DFT results

Na6Pt2O (Fm-3m) by DFT-r2SCAN => shear elastic modulus 13 GPa, E 33 GPa
Ca2MoO4 (Pbca), (001) surface by DFT-r2SCAN => surface energy per unit area 1.03 J/m²
LiH2AsO4 (C2/m) by r²SCAN+D4 => heat of formation -1.47 eV/atom
ordered Na0.5Li0.5Mg1.5Zn1.5Be2ScSe7 (Pm) by HSEsol => calculated energy gap 2.12 eV
BaSrSmAgO5 (Pmc21) by DFT-r2SCAN => atomic volume 15.3 Å^3/atom
MnBe2P2 (P-4m2) by DFT-r2SCAN => atomic volume 15.2 Å^3/atom
CaGa2O4 (Pna21) by DFT-r2SCAN => atomic volume 13.0 Å^3/atom [lab value: volume 12.69 Å³/atom (diffraction)]
TaNb11Si11B (Amm2) by DFT-PBEsol => heat of formation -0.63 eV/atom
AgI (C2/c), (100) surface by r²SCAN+rVV10 => surface energy per unit area 0.13 J/m²
KHf20HTe8 (P1) by r²SCAN+rVV10 => bulk elastic modulus 55 GPa
ordered Sr0.5Ca0.5O2 (C2) by r²SCAN+rVV10 => heat of formation -2.18 eV/atom
CdSn4Te5 (I4/m) by r²SCAN+rVV10, from the Fermi surface => average plasma frequency ωp 1.66 eV